[HSE] La2InGaO6 (R-3): calculated energy gap = 5.00 eV
[WC] ZrNiSi4 (R-3m, #166) (remark: doubtful: it includes the strain energy of another functional's geometry): formation energy per atom = -0.46 eV atom⁻¹
[AM05] Sc2ZrAuCu2Al3 (Amm2): volume = 17.0 A^3/atom
[DFT-LDA] Cu3Si (Cmmm, #65): formation energy per atom = -0.03 eV atom⁻¹ [experimental value: Cu3Si (phase not stated): formation enthalpy -13.6 kJ/mol]
[MS-B86bl] LaAgZn2 (F-43m, #216): volume = 21.0 A^3/atom
[r²SCAN] CrTiSi3C5 (P3m1, #156), (0001) plane strained biaxially by +1%: softest optical mode frequency at q = 0 (negative if unstable) = 93.91 1/cm
[DFT-LDA] SrSnBr6 (Fm-3m, #225) (remark: doubtful): direction-averaged hole mass mh (harmonic mean) = 1.459 m_e
[r²SCAN] PtGe2 (Pnnm, #58): volume = 17.7 A^3/atom [experimental value: volume 17.39 Å³/atom (diffraction)]
[SCAN+rVV10] Sc2GeSb2Te7 (P-3m1, #164), (0001) plane strained biaxially by +2%: energy relative to the unstrained structure = 5.660 meV atom⁻¹, mean in-plane stress (negative in compression) = 1.514 GPa
[r²SCAN] ordered Sc0.5Al0.25Ga0.25N (C2/m, #12): minimum distance from N to its nearest neighbors = 2.093 Å, longest N bond length in the first coordination shell = 2.218 Å
[r²SCAN] ScPt2Zn (I4/mmm), -1.5% uniaxial strain along [100]: softest optical mode frequency at q = 0 (negative if unstable) = 100.9 1/cm
[r2SCAN+D3(BJ)] AuBS2 (I-42d, #122): CBM effective mass = 0.24 m_e
[BEEF-vdW] W2VMo (Fm-3m, #225): volume = 15.4 A^3/atom
[PET-OMat-S (machine-learned potential)] LaMgNi2Ga2 (P-3m1, #164), 3 GPa: softest optical mode frequency at q = 0 (negative if unstable) = 83.82 1/cm
[PBEsol+SOC] Cd2MnTe3 (P63mc, #186) (remark: not the ground state): magnetic moment per atom = 0.83 μ_B/atom
[SevenNet-l3i5 (machine-learned potential)] WPtAgAl (F-43m): elastic modulus C11 = 183.1 GPa, elastic modulus C12 = 216.7 GPa, elastic modulus C44 = -559.6 GPa
[r²SCAN] CdMg2O3 (P3m1): formation energy per atom = -2.24 eV atom⁻¹
[r2SCAN+D3(BJ)] Li2BaS2 (P-3m1, #164): calculated energy gap = 3.10 eV
[optB88-vdW] Sn2CN4 (Aea2, #41): volume = 18.9 A^3/atom
[HSE] CsVS2 (C2/c, #15), -2% uniaxial deformation along [010]: magnetic moment per atom = 0.00 μ_B/atom
[SevenNet-l3i5 (machine-learned potential)] TaNb2V2N5 (P3m1, #156): GH = 68.28 GPa, Hill-averaged Young's modulus = 189.3 GPa, elastic modulus C11 = 433.0 GPa, elastic modulus C12 = 242.9 GPa, elastic modulus C13 = 104.3 GPa, elastic modulus C33 = 736.8 GPa
[r2SCAN+SOC] La3Bi6SbAs2 (C2/m, #12), (010) plane strained biaxially by +0.5%: N(E) within ~0.4 eV of EF = 0.593 states/eV per atom
[HISS] CuBC4N4 (P-43m), -2.4% biaxial strain in the (001) plane: calculated energy gap = 5.40 eV
[r2SCAN+rVV10] LuMnNO (P4/mmm, #123) (remark: not the ground state): volume = 12.1 A^3/atom
[PET-OMat-S (machine-learned potential)] Nb2TiSiC4 (P3m1, #156) (remark: without LO-TO splitting): top zone-centre optical mode = 695 1/cm
[MACE-MPA-0 (machine-learned potential)] PbCdS2 (Pmn21, #31), 1 GPa (remark: without LO-TO splitting): top zone-centre optical mode = 226 1/cm
[r²SCAN] pyrite PtN2, -0.75% uniaxial deformation along [001]: volume = 9.3 A^3/atom
[LDA+SOC] Mg3TaN3 (Cmcm, #63): calculated energy gap = 0.00 eV
[MACE-MPA-0 (machine-learned potential)] Nb3V (Cmcm, #63): volume = 17.1 A^3/atom
[MS2] Rh2CuAl (P4/mmm): calculated energy gap = 0.00 eV
[MACE-MPA-0 (machine-learned potential)] Sc2ZrZn3 (P4/mmm): elastic modulus C44 = 69.93 GPa, Poisson's ratio νH in the Hill approximation = 0.250, vL (polycrystal) = 4.834 km s⁻¹, S-wave velocity of the polycrystalline material = 2.790 km s⁻¹, Debye temperature (elastic) = 348.4 K
[r2SCAN+D3(BJ)] PCl2Br (P1): CBM effective mass = 0.53 m_e